double perovskite ReNiSr2O6 / r2SCAN / site-projected magnetic moment of Ni: 1.68 Bohr magnetons / site-projected magnetic moment of Re: 0.45 Bohr magnetons
Pu3KBr8 [Pm-3m, cubic] / r²SCAN+rVV10 / site-projected magnetic moment of Pu: 5.41 Bohr magnetons
VCaCl4 [C2/m, monoclinic] / r²SCAN+U+rVV10 / site-projected magnetic moment of V: 2.51 Bohr magnetons
NiCr3(SO4)6 [R3] / r2SCAN / site-projected magnetic moment of Ni: -1.79 Bohr magnetons
CsPbPuS3 [P21/m] / r²SCAN+rVV10 / site-projected magnetic moment of Pu: 4.73 Bohr magnetons
pyrochlore V2Y2O7 / r²SCAN+U / site-projected magnetic moment of V: 0.85 Bohr magnetons
Ruddlesden–Popper Sr3V2O7 [I4/mmm] / r2SCAN / site-projected magnetic moment of V: 0.81 Bohr magnetons
Ag3Pd12Mn [P4/mmm, tetragonal] / r2SCAN / site-projected magnetic moment of Mn: 4.18 Bohr magnetons
IrAg2Cl6 [R-3, rhombohedral] / r²SCAN+rVV10 / site-projected magnetic moment of Ag: 0.10 Bohr magnetons / site-projected magnetic moment of Ir: 0.31 Bohr magnetons / site-projected magnetic moment of Cl: 0.06 Bohr magnetons
CaCr(PO4)2 [C2/m] / r²SCAN+U / site-projected magnetic moment of Cr: 1.79 Bohr magnetons
half-Heusler NiMnSb / r2SCAN / site-projected magnetic moment of Mn: 3.88 Bohr magnetons / site-projected magnetic moment of Ni: 0.18 Bohr magnetons / site-projected magnetic moment of Sb: -0.06 Bohr magnetons; vs experiment: ordered moment = 3.85 μB (half-Heusler, for Mn, spin moment only, XMCD sum rules), ordered moment = 0.19 μB (for Ni, 15 K, polarized neutron scattering)
U2O2Cl5 [Cmmm, orthorhombic] / r2SCAN / site-projected magnetic moment of U: 1.23 Bohr magnetons / site-projected magnetic moment of O: -0.07 Bohr magnetons
MnCo3La4O12 [P-1, triclinic] / r2SCAN / site-projected magnetic moment of Mn: 2.62 Bohr magnetons
pyrochlore V2Lu2O7 / r2SCAN / site-projected magnetic moment of V: 0.83 Bohr magnetons; vs experiment: ordered moment = 0.97 μB (powder, for V, 5 K, SQUID saturation moment per V)
YCmCl6 [C2, monoclinic] / r²SCAN+rVV10 / μ_Cm: 6.67 Bohr magnetons
AgCuNi2F8 [Cmmm] / r2SCAN / site-projected magnetic moment of Ag: -0.37 Bohr magnetons / site-projected magnetic moment of Cu: -0.89 Bohr magnetons / site-projected magnetic moment of Ni: 1.64 Bohr magnetons
AlZnSrBa [R3m, rhombohedral] / r²SCAN+rVV10 / site-projected magnetic moment of Ba: 0.09 Bohr magnetons / site-projected magnetic moment of Sr: 0.04 Bohr magnetons / site-projected magnetic moment of Al: 0.04 Bohr magnetons
VPtTe4 [C2/m, monoclinic] / r²SCAN+rVV10 / site-projected magnetic moment of Pt: 0.04 Bohr magnetons / site-projected magnetic moment of V: 1.85 Bohr magnetons
GaPdCaBa [R3m, rhombohedral] / r²SCAN+rVV10 / site-projected magnetic moment of Pd: 0.07 Bohr magnetons / site-projected magnetic moment of Ga: 0.05 Bohr magnetons
SrVI4 [C2/m] / r²SCAN+U+rVV10 / site-projected magnetic moment of V: 2.73 Bohr magnetons
RhBa4Se [C2/m, monoclinic] / r²SCAN+rVV10 / site-projected magnetic moment of Rh: 0.07 Bohr magnetons
MnH10C8O12 [P-1] / r²SCAN+U+rVV10 / site-projected magnetic moment of Mn: 4.27 Bohr magnetons
W2CoCl10 [Cc, monoclinic] / r²SCAN+U+rVV10 / site-projected magnetic moment of Co: -2.63 Bohr magnetons
VO2 [Pbca, orthorhombic] / r2SCAN / site-projected magnetic moment of V: 0.81 Bohr magnetons